formula & symmetry & case & theory & remark & result & experimental value \\
\hline
AgCuSn & P3m1 & - & MACE-MPA-0 (machine-learned potential) & without LO-TO splitting & highest optical phonon frequency at Γ 160 cm^-1 & - \\
PbCNi3 & Pm-3m & - & DFT (PBE) & - & V/N 12.4 Å³/atom & - \\
CsTaTe3 & P63/mmc & - & r²SCAN+rVV10 & - & DOS near EF (about ±0.2 eV) 0.345 states/eV per atom & - \\
LaScTa2O8 & Cm & +0.75% (001) biaxial strain & MACE-MPA-0+D3(BJ) (machine-learned potential) & - & V/N 13.6 Å³/atom & - \\
Sr2PbSnO6 & P4/mmm & with the lattice vectors of Ba2PbSnO6 & DFT (PBE) & doubtful & DOS near EF (about ±0.2 eV) 0.063 states/eV per atom & - \\
Pb2CdSe3 & P-3m1 & - & DFT (PBE) & - & lattice constant a 4.287 angstrom; unit-cell parameter c 10.47 angstrom; ρ 7.607 g/cm^3; mean nearest-neighbour distance 2.996 angstrom & - \\
Li2SiO3 & Cmc21 & -2.4% (100) biaxial strain & DFT (PBE) & - & hole effective mass (harmonic mean over directions) 2.161 m_e & - \\
TlSbSeTe & Pmm2 & - & DFT-LDA & doubtful: it includes the strain energy of another functional's geometry & ΔHf -0.10 eV/atom & - \\
SrTiN2 & P-6m2 & - & DFT (PBEsol) & - & DOS near EF (about ±0.2 eV) 0.244 states/eV per atom; ⟨vF⟩ 2.465 10⁵ m/s & - \\
GaAlO3 & R-3c & - & DFT (PBE) & - & hole effective mass (harmonic mean over directions) 0.772 m_e & - \\
gamma-CuTi-type ZrAg & - & - & r2SCAN meta-GGA & - & DOS near EF (about ±0.2 eV) 0.543 states/eV per atom; ⟨vF⟩ 4.845 10⁵ m/s & - \\
Hf2TiNb2N5 & I4mm & - & PET-OMAD-S (machine-learned potential) & - & ΔHf -1.64 eV/atom & - \\
GaAl3O6 & R3 & -1.2% (0001) biaxial strain & DFT (PBE) & - & average electron effective mass 0.38 m_e & - \\
YGaAl2N4 & P3m1 & under uniaxial strain of -3% in the [0001] direction, other dimensions fixed & HSEsol & - & computed minimum direct energy gap 3.733 eV & - \\
Pd & - & - & r2SCAN meta-GGA & - & DOS near EF (about ±0.2 eV) 2.080 states/eV per atom; ⟨vF⟩ 2.858 10⁵ m/s; G_Hill 41.65 GPa; Hill-averaged Young's modulus 116.2 GPa; elastic stiffness coefficient c11 213.3 GPa; elastic stiffness coefficient c12 169.6 GPa & shear modulus 44.1 GPa (polycrystal, 293 K), Young's modulus 124 GPa (in tension), C11 234.1 GPa (0 K, low-temperature limit), C12 177.1 GPa (single crystal, 293 K, ultrasonic) \\
CdHgS2 & P3m1 & uniaxially strained by -2% along [0001] & PET-MAD-S 1.6 (machine-learned potential) & - & energy relative to the unstrained structure 1.886 meV per atom; σ (uniaxial, tension positive) -1.131 GPa & - \\
InBr & Cmcm & - & r2SCAN meta-GGA & - & lowest optical phonon frequency at Γ (imaginary shown as negative) 19.15 cm^-1 & - \\
PbSnO3 & Amm2 & - & MACE-MPA-0 (machine-learned potential) & - & V/N 14.3 Å³/atom & PbSnO3 (Fd-3m): volume 15.39 Å³/atom (diffraction) \\
wurtzite ZnO & P63mc & - & PBE+D3(BJ) & - & computed energy gap 0.75 eV & band gap 3.35 eV (hexagonal) \\
HfSnO4 & Cmmm & -1.5% (001) biaxial strain & DFT (PBEsol) & - & lattice constant a 6.672 angstrom; unit-cell parameter b 6.722 angstrom; unit-cell parameter c 3.228 angstrom; ρ 8.285 g/cm^3; mean nearest-neighbour distance 2.049 angstrom; shortest O–neighbor distance in the first coordination shell 2.044 angstrom & - \\
Zn2SSe & P-4m2 & -2.4% (001) biaxial strain & Stillinger-Weber (force field) & - & V/N 21.0 Å³/atom & - \\
Te & Pm-3m & +0.75% biaxial strain in the (110) plane & MACE-MPA-0 (machine-learned potential) & - & energy relative to the unstrained structure 0.512 meV per atom; half-trace of the in-plane stress tensor (compression negative) 0.336 GPa & - \\
Cd2SeTe & Ima2 & - & DFT (PBEsol) & - & energy relative to the R3m ordering -2.034 meV per atom & - \\
Ga3AsSb2 & I-4m2 & - & r2SCAN meta-GGA & - & lowest optical phonon frequency at Γ (imaginary shown as negative) 56.89 cm^-1 & - \\
willemite-II Si3N4 & - & - & PET-OMat-S (machine-learned potential) & - & ΔHf -1.07 eV/atom & Si3N4 (β, P63): formation enthalpy -852 kJ/mol \\
NaMnRhF6 & P42nm & - & PBE+U & - & maximum spin magnetic moment on a single atom 4.660 μB & - \\
AlAs & - & +1.5% (001) biaxial strain & DFT (PBEsol) & - & V/N 23.2 Å³/atom & unstrained AlAs (F-43m): volume 22.67 Å³/atom (diffraction) \\
Ge3Si5 & P3m1 & sheared by +3.38% between the [1-100] and [0001] axes & TPSS & - & computed minimum direct energy gap 0.612 eV & - \\
shandite-type Ni3Pb2Se2 & R-3m & +0.75% biaxial strain in the (10-10) plane & MACE-MPA-0 (machine-learned potential) & - & energy relative to the unstrained structure 0.488 meV per atom; half-trace of the in-plane stress tensor (compression negative) 0.533 GPa & - \\
hexagonal CrSi2 & - & uniaxially strained by +1% along [0001] & GW (G0W0@PBE) & - & computed minimum direct energy gap 0.715 eV & unstrained CrSi2 (P6222): smallest direct gap 0.67 eV (optical absorption) \\
GaB2PAs2 & P3m1 & - & MACE-MPA-0 (machine-learned potential) & without LO-TO splitting & highest optical phonon frequency at Γ 512 cm^-1 & - \\
Si8C5Ge3 & Pm & external pressure of 10 GPa & r2SCAN meta-GGA & - & lattice constant a 6.407 angstrom; unit-cell parameter b 2.900 angstrom; unit-cell parameter c 11.02 angstrom; ρ 4.143 g/cm^3; mean nearest-neighbour distance 1.877 angstrom & - \\